mBEEF run on TiNbC (space group R3m), neutral Ti interstitial, 24-atom cell, from the pure elements (remark: doubtful: it includes the strain energy of another functional's geometry) finished: formation energy = 4.5 eV
r2SCAN+SOC run on Zn3S2Se (space group P31m), (10-10) surface, 5.8 Å film finished: calculated band gap = 3.0 eV
PET-OMat-S (machine-learned potential) run on Y4Ag2ZnAl (space group R-3m) finished: bulk modulus = 61 GPa
HSE06 run on HfO2 (space group Pca21), Ca substituting for Hf, 1 in 8 finished: lattice constant a = 5.182 Å, lattice constant b = 5.159 Å, lattice constant c = 5.173 Å, mean distance from the doped site to its 7 nearest neighbours = 2.364 Å, change in volume per atom = 3.480 %
SCAN+rVV10 run on Ru2PtAl3 (space group P4/mmm), (101) face, 11.4 Å film (remark: doubtful: it includes the strain energy of another functional's geometry) finished: surface energy = 2.9 J/m²
HISS run on PdAg2 (space group Pnma), (001) face, 18.1 Å film finished: density of states within about 0.2 eV of the Fermi level = 0.220 states/eV per atom
PBEsol run on Ca3ReO6 (space group P21/c), Nb substituting for Re, 1 in 4 finished: density of states within about 0.4 eV of the Fermi level = 0.371 states/eV per atom, spin polarisation near the Fermi level = 34.72 %, net spin moment of the cell = 1.906 μB, largest spin moment on one atom = 0.324 μB
LDA run on Y2Rh3Sn5 (space group Cmc21) finished: density of states within about 0.4 eV of the Fermi level = 0.448 states/eV per atom
r2SCAN run on Cd3ZnS4 (space group P-4m2), In incorporated on the Cd sublattice (site 2 of 2), 1 in 12 finished: substitution energy = 1.0 eV
PBEsol run on La2Pd2Cu (space group Immm) finished: lattice constant a = 4.536 Å, lattice constant b = 5.573 Å, lattice constant c = 8.479 Å, density = 8.586 g/cm³, mean distance to the nearest neighbour = 2.779 Å, shortest distance between two atoms = 2.664 Å
PBEsol run on Ba4CeMn3O12 (space group R-3m) (remark: not the ground state) finished: lattice constant a = 5.750 Å, lattice constant c = 28.68 Å; vs lab value: a = 5.798, c = 28.607 Å (diffraction)
HISS run on Cu3Au2Sn (space group C2) finished: calculated band gap = 0.0 eV
r2SCAN+D3(BJ) run on cadmium pyrovanadate (space group C2/m) finished: electron effective mass = 1.53 electron masses
HSE06 run on AgNCO (space group R-3), neutral C vacancy, 24-atom cell finished: mean outward shift of the defect site's first shell of neighbours = -1.123 Å, largest shift of a host atom = 1.247 Å
PET-OMat-S (machine-learned potential) run on Au8Ag3 (space group C2/m) finished: bulk modulus = 123 GPa
PET-MAD-S 1.6 (machine-learned potential) run on Ba2Zn4Ga3Ge (space group C222), neutral Ge-on-Ga antisite (5-fold site), 30-atom cell, from the pure elements finished: formation energy = -0.3 eV
PBEsol run on CsHSe (space group R3m) finished: electron effective mass = 0.32 electron masses
PET-OMat-S (machine-learned potential) run on TaW2Mo (space group Pmmm), neutral W vacancy (next to 4 Ta and 4 W), 32-atom cell, from the pure elements finished: formation energy = 3.5 eV
PBEsol run on AlSiCN (space group P3m1), (11-20) face, 9.3 Å film finished: calculated smallest direct gap = 2.350 eV
PBEsol run on Zn3Se2Te (space group I-4m2), (100) surface, 6.1 Å film finished: calculated band gap = 1.6 eV
PET-OMAD-S (machine-learned potential) run on Pt8Cu3AgGa4 (space group Immm) finished: bulk modulus = 196 GPa
r2SCAN run on Pb2SeTe (space group Pmn21), (100) face, 11.1 Å film finished: electron affinity = 4.0 eV
r2SCAN+D3(BJ)-ATM run on La2ZnVO6 (space group R-3), Cu incorporated on the Zn sublattice, 1 in 4 finished: net spin moment of the cell = 3 μB, largest spin moment on one atom = 0.750 μB
HSE06+D3(BJ) run on LiScI4 (space group C2/m), S incorporated on the I sublattice (next to 1 Li and 2 Sc), 1 in 24 (remark: doubtful: a missing or small moment may come from starting with too little spin, or none) finished: calculated gap between filled and empty levels = 0.000 eV